Calculated properties

- zirconia (ZrO$_2$) [P4$_2$/nmc], (100) facet, 3.6 Å slab: WC calculated bandgap energy 3.56 eV [measured: bulk ZrO2 (tetragonal, P42/nmc): band gap 5.8 eV]
- D022-TiGa3 [I4/mmm], (100) surface, 3.8 Å film: DFT-LDA calculated bandgap energy 0.00 eV [measured: bulk TiGa3 (tetragonal, I4/mmm): band gap 0 eV (a metal, no gap)]
- Ga2Al2P3N [I-42m]: PW91 calculated bandgap energy 0.90 eV
- WMo$_5$ [P2/m], (100) facet, 8.2 Å slab: GGA-PBEsol calculated bandgap energy 0.00 eV
- Mg$_2$PCl [P$\bar{6}$m2], (11$\bar{2}$0) facet, 13.4 Å slab: HSE06@PBE calculated bandgap energy 2.33 eV
- Sc$_2$Ge$_2$S$_5$ [P$\bar{3}$m1]: optB88-vdW calculated bandgap energy 1.02 eV
- GeSiO$_4$ [I4$_1$md], (110) facet, 6.5 Å slab: HSE06@PBE calculated bandgap energy 4.84 eV
- Janus SnSSe [P3m1], sheet, 1 layer: HSEsol calculated bandgap energy 1.59 eV [measured: SnSSe (alloy, P-3m1): band gap 1.59 eV (nanostructure, diffuse reflectance)]
- SnGeHf$_2$O$_6$, free-standing 2D crystal: optB88-vdW calculated bandgap energy 3.53 eV
- MoGaAs [I4mm], (100) facet, 4.9 Å slab: GGA-PBEsol calculated bandgap energy 0.00 eV
- WSeTe [P6$_3$mc]: DFT-LDA calculated bandgap energy 0.62 eV
- Ag$_2$GeS$_3$ [Cmc2$_1$]: HSE06@PBE calculated bandgap energy 1.57 eV [measured: band gap 1.98 eV (optical absorption edge)]
- In$_2$AlGaP$_4$ [Cm]: PBE0 calculated bandgap energy 2.61 eV [measured: Al0.25Ga0.25In0.5P (alloy, F-43m): band gap 2.25 eV (disordered alloy, at direct-indirect crossover composition)]
- TaWS4 [P1]: revPBE calculated bandgap energy 0.00 eV
- HfTiSi$_8$C$_{10}$ [Cm]: PBEsol0 calculated bandgap energy 2.50 eV
- YIn$_2$N$_3$ [Immm], (010) facet, 9.6 Å slab: PBE0@PBE calculated bandgap energy 1.96 eV